Calculated properties

- NbSnSSe3 in P3m1: PBEsol+DMFT calculated VBM–CBM gap 0.00 eV
- Mg5ZnS2Se2Te2 in P1, triclinic: hybrid DFT (HSE06) calculated VBM–CBM gap 2.60 eV
- HfTiPd in P4/nmm, tetragonal: vdW-DF-cx calculated VBM–CBM gap 0.00 eV
- Zr2NS in P63/mmc, on the lattice of Zr2CS: rSCAN calculated VBM–CBM gap 0.00 eV
- Cd4S3Se in I4/mmm, +2% uniaxial strain along [100], other dimensions held: HISS calculated VBM–CBM gap 1.23 eV
- LaYCu2O2Te2 in P4mm, tetragonal: vdW-DF-cx calculated VBM–CBM gap 1.18 eV
- YOF in P4/nmm: CAM-B3LYP calculated VBM–CBM gap 7.66 eV; vs experimental value: YOF (R-3m): band gap 7.2 eV (powder)
- TiSnO4 in I41/amd, on the lattice of HfSnO4: hybrid DFT (HSE06) (remark: doubtful: two programs disagree under PBEsol) calculated VBM–CBM gap 3.85 eV